First-principles data

compound, symmetry, theory, remark, formation energy [eV/atom], observed
Cs₂H₂S, "C2/c, no. 15", PET-MAD-S 1.6 (machine-learned potential), -, -0.73, -
Ta₄GaC₂As, "P6̄m2, no. 187", SOGGA, -, -0.62, -
VSnS₃Se, "Pm, no. 6", HSE06+D3(BJ), -, -0.73, -
CsKRb₂Mg₄Bi₄, "I4mm, no. 107", DFT (PBEsol), -, -0.50, -
manganese telluride MnTe₂, "P3̄m1, no. 164", HSE06 hybrid DFT, doubtful: it includes the strain energy of another functional's geometry, -0.34, "MnTe2 (Pa-3): formation enthalpy = -124.7 kJ/mol (powder, 298 K, EMF with liquid electrolyte)"
MgNb2Rh3, P4/mmm, PET-OMat-S (machine-learned potential), -, -0.44, -
MgSeO4, I-4, BLYP, doubtful: it includes the strain energy of another functional's geometry, -1.39, MgSeO4 (phase not stated): formation enthalpy = -968.51 kJ/mol (298 K)
intermetallic TiTaWGa, "F4̄3m, no. 216", HSE06 hybrid DFT, -, -0.20, -
cesium beryllium arsenide CsBeAs, "P6₃/mmc, no. 194", HSE06 hybrid DFT, doubtful: it includes the strain energy of another functional's geometry, -0.39, -
intermetallic HfNb₂Au₉, "P3̄m1, no. 164", rVV10, doubtful: it includes the strain energy of another functional's geometry, 0.11, -
TiSnPt2S7Te, Cm, MACE-MPA-0+D3(BJ) (machine-learned potential), -, -0.62, -
intermetallic CdLaSn, "P6₃/mmc, no. 194", HSE06 hybrid DFT, -, -0.68, -
BiTeF, "R3̄m, no. 166", HSE06 hybrid DFT, -, -1.12, -
ordered NiAl₀.₇₅In₁.₂₅, "P4̄3m, no. 215", DFT (PBEsol), -, -0.21, -
SrPbAlNbO₆, "F4̄3m, no. 216", r2SCAN meta-GGA, -, -2.88, -
MnZn5, Cmmm, HSE06 hybrid DFT, -, -0.01, -